Simulation summary

When ZnSiN2 [#160] (+0.75% biaxial strain in the (0001) plane) is calculated with vdW-DF, the hole mass (harmonic mean over directions) is 0.543 m_e, the energy relative to the unstrained cell is 1.326 meV/atom and the mean in-plane stress, positive in tension is 2.389 GPa.

When rock-salt KI is calculated with DFT-PBEsol, the hole mass (harmonic mean over directions) is 0.983 m_e, the shear modulus (Hill average) is 6.09 GPa, the Young's modulus (Hill average) is 15.66 GPa, the elastic constant C11 is 29.63 GPa, the elastic constant C12 is 3.46 GPa and the elastic constant C44 is 3.44 GPa. Experimentally, it has a shear modulus of 6.21 GPa, a Young's modulus of 14 GPa, a C11 of 27.1 GPa (ultrasonic pulse technique), a C12 of 4.5 GPa (ultrasonic pulse technique) and a C44 of 3.7 GPa (cubic, single crystal, 298 K).

We ran DFT-r2SCAN on the sodium tantalum nitride NaTaN2 [#166] (-1.6% biaxial strain in the (11-20) plane) and found that its hole mass (harmonic mean over directions) is 0.361 m_e, its energy relative to the unstrained cell is 7.026 meV/atom and its mean in-plane stress, positive in tension is -5.925 GPa.

We ran rSCAN on perovskite CsCdF3 (-1% biaxial strain in the (001) plane) (remark: doubtful) and found that its hole mass (harmonic mean over directions) is 1.004 m_e.

We ran PBE+D3(BJ) on zinc-blende BAs (+3% biaxial strain in the (001) plane) and found that its hole mass (harmonic mean over directions) is 0.217 m_e, its energy relative to the unstrained cell is 22.09 meV/atom and its mean in-plane stress, positive in tension is 8.248 GPa.

When B1 MgSe (+3% uniaxial strain along [110], other dimensions held) is calculated with DFT-r2SCAN, the hole mass (harmonic mean over directions) is 0.393 m_e, the energy relative to the unstrained cell is 6.826 meV/atom and the uniaxial stress, positive in tension is 3.548 GPa.

When NaCl-type SrTe (at 2 GPa) is calculated with WC, the hole mass (harmonic mean over directions) is 0.317 m_e.

We ran DFT (LDA) on ScY2AlN4 [Cmmm] (remark: doubtful: the gap is so narrow that the bands may be inverted) and found that its hole mass (harmonic mean over directions) is 0.258 m_e.

We ran DFT-PBE on cubic CsGeBr3 [Pm-3m] and found that its hole mass (harmonic mean over directions) is 0.076 m_e.

When zinc-blende ZnS [#216] is calculated with PW91, the hole mass (harmonic mean over directions) is 0.369 m_e. When ZnS (F-43m) is measured, the hole mass is 0.59 m_e (zincblende, 300 K).

When Ruddlesden-Popper Ba2SnO4 [I4/mmm] is calculated with WC (remark: doubtful), the hole mass (harmonic mean over directions) is 1.762 m_e.

We ran DFT (LDA) on wurtzite AlN [#186] and found that its hole mass (harmonic mean over directions) is 0.651 m_e.